DFT results

Calculations on a neutral Si interstitial in HfZr3Si4S4 [I4mm] (24-atom cell, from the pure elements) with revPBE (remark: doubtful: it includes the strain energy of another functional's geometry) yield an E_f of 5.2 eV.

With PBE, we obtain for a (11-20) slab of Bi2 Ni1 Pd1 [P-3m1] (8.5-Å-thick slab) a mean density of states in a window of roughly ±0.2 eV centred on E_F of 0.629 states/eV per atom.

Calculations on a Br substitutional on Te in a sheet of Se1 Te2 Y2 (1 out of 14) with PBEsol yield a calculated largest spacing between adjacent energy levels near the Fermi level of 0.674 eV and a calculated highest occupied to lowest unoccupied eigenvalue gap of 0.000 eV.

With PBE, we obtain for a (001) slab of Nb1 Si6 Ta2 [C222] (6.6-Å-thick slab) an average nearest-neighbour interatomic distance of 2.614 Å, a height difference between the highest and lowest nuclei in the film of 4.552 Å and a minimum distance between any two atoms of 2.562 Å.

With PBE+D3(BJ), we obtain for the (010) surface of orthorhombic ZnSiN2 [Pna21] (6.3 Å film) an IP of 6.0 eV.

Calculations on a (111) slab of cubic barium fluoride [Fm-3m] (10.9-Å-thick slab) with HSE06 yield a calculated smallest valence-to-conduction band gap at the same k-point of 7.780 eV. In the lab, bulk BaF2 (Fm-3m) shows a smallest direct gap of 11.0 eV (far-UV reflectance).

With SevenNet-0 (machine-learned potential), we obtain for TaNb3N4 [P-6m2] a bulk modulus B_0 of 309 GPa.

Calculations on a two-dimensional crystal of Bi1 Sb3 Sn2 Te8 [Pm] (1-layer) with r2SCAN+rVV10 yield a calculated band gap of 0.8 eV.

Calculations on a (100) slab of hafnium dioxide (HfO2) [P4_2/nmc] (8.8-Å-thick slab) with LDA yield a calculated band gap of 3.2 eV. In experiments on bulk HfO2 (phase not stated), the band gap is 5.5 eV (bulk).

Calculations on a neutral Te vacancy (next to 3 Cr) in MoCrTe4 [P-6m2] (24-atom cell, from the pure elements) with MACE-MPA-0 (machine-learned potential) (remark: doubtful: it includes the strain energy of another functional's geometry) yield an E_f of 0.5 eV.

With HSE06, we obtain for ordered Zr0.5Ti0.5O2 [I-4m2] a calculated smallest valence-to-conduction band gap at the same k-point of 4.095 eV. Experimentally, Zr0.5Ti0.5O2 (alloy, Pbcn) has a band gap of 3.65 eV (diffuse reflectance at room temperature).

Calculations on Br1 I2 P3 Zn6 [P31m] with LDA yield an enthalpy of formation of -0.3 eV/atom.

With PBE, we obtain for a (110) slab of ordered Hf0.5Ti0.5N [P4/mmm] (4.4-Å-thick slab) a mean density of states in a window of roughly ±0.2 eV centred on E_F of 0.529 states/eV per atom.

With PW91, we obtain for a N substitutional on O (site 3 of 3) in silicon dioxide (SiO2) [Ima2] (dopant: N, 4.17%) a total magnetization of the cell of 1 μB and a largest single-site spin moment (m_max) of 0.704 μB.

With PET-OMAD-S (machine-learned potential), we obtain for neutral antisite S on the Se sublattice in Ge1 S2 Se2 Si1 [C2] (vs. pure elements, 30 atoms/cell) an E_f of -0.3 eV.

With PBE, we obtain for the (11-20) surface of delafossite LaCuO2 [R-3m] (5.7 Å film) an IP of 3.2 eV.

With PBE+D3(BJ), we obtain for Pt1 S1 Se1 [C2/m] a mean density of states in a window of roughly ±0.4 eV centred on E_F of 0.194 states/eV per atom.

Calculations on LuNi2B2C [I4/mmm] with WC (remark: doubtful: it includes the strain energy of another functional's geometry) yield an enthalpy of formation of -0.5 eV/atom.

With PBE, we obtain for neutral antisite Sn on the In sublattice in In1 Pd1 Sn1 [P3m1] (27-atom simulation cell) a mean radial displacement of the defect's first coordination shell (positive outward) of -0.016 Å and a maximum change in position of a host atom of 0.067 Å.

Calculations on Al1 As1 In1 Sb1 [P3m1] with r2SCANh yield a calculated largest spacing between adjacent energy levels near the Fermi level of 0.211 eV and a calculated highest occupied to lowest unoccupied eigenvalue gap of 0.211 eV.

With rSCAN, we obtain for Au2Bi [Fd-3m] (remark: doubtful) a mean density of states in a window of roughly ±0.4 eV centred on E_F of 0.217 states/eV per atom.

With PBE0@PBE, we obtain for a (10-10) slab of wurtzite gallium(III) arsenide (14.0-Å-thick slab) an IP of 5.6 eV. Experiment gives GaAs (F-43m) an ionisation energy of 5.56 eV.

Calculations on a (001) slab of titania (TiO2) [Pnma] (4.5-Å-thick slab) with r2SCAN yield an electron affinity χ of 4.1 eV. In the lab, TiO2 (rutile, P42/mnm) shows an electron affinity of 4 eV (single crystal, derived from Au barrier height, assuming effective mass 9 m0, Au Schottky barrier).

With PET-OMat-S (machine-learned potential), we obtain for a Bi substitutional on Se in lead(II) selenide (PbSe) [Cmcm] (1 out of 12) (remark: doubtful: it includes the strain energy of another functional's geometry) a substitutional energy of 1.9 eV.

With PBEsol, we obtain for a (11-20) slab of magnesium germanium nitride (MgGeN2) [R3m] (8.0-Å-thick slab) a specific surface energy of 1.3 J/m^2.

Calculations on a (110) slab of thallium lead iodide (TlPbI3) [Cmcm] (8.7-Å-thick slab) with MACE-MPA-0 (machine-learned potential) yield a specific surface energy of 0.1 J/m^2.

With PBEsol, we obtain for a Nb substitutional on Zr in t-zirconium oxide (-0.5% equibiaxial strain parallel to (001), Nb doping level 12.5%) (remark: doubtful) a largest single-site spin moment (m_max) of 0.709 μB.

With LDA, we obtain for a (001) slab of periclase (magnesia) (12.7-Å-thick slab) (remark: doubtful: it includes the strain energy of another functional's geometry) a specific surface energy of 1.2 J/m^2. Experimentally, the (001) surface of MgO (Fm-3m) has a surface energy of 1.15 J/m² ((001) face, extrapolated to 0 K).

Calculations on a Pb substitutional on Zr in ordered Zr0.25Ti0.75N [Pm-3m] (1 out of 4) with r2SCAN yield a mean density of states in a window of roughly ±0.4 eV centred on E_F of 0.405 states/eV per atom.

With PBEsol, we obtain for Co1 Hf1 Ni1 Si2 [I-4m2] a mean density of states in a window of roughly ±0.2 eV centred on E_F of 0.639 states/eV per atom, a spin polarization around the Fermi energy of 1.85 % and a largest single-site spin moment (m_max) of 0.462 μB.

Calculations on copper(II) oxide (CuO) [P6_3mc] with r2SCAN yield a mean density of states in a window of roughly ±0.4 eV centred on E_F of 1.055 states/eV per atom.

With rev-vdW-DF2, we obtain for a two-dimensional crystal of arsenic nitride (AsN) [Cmc2_1] (2L) a calculated band gap of 1.5 eV.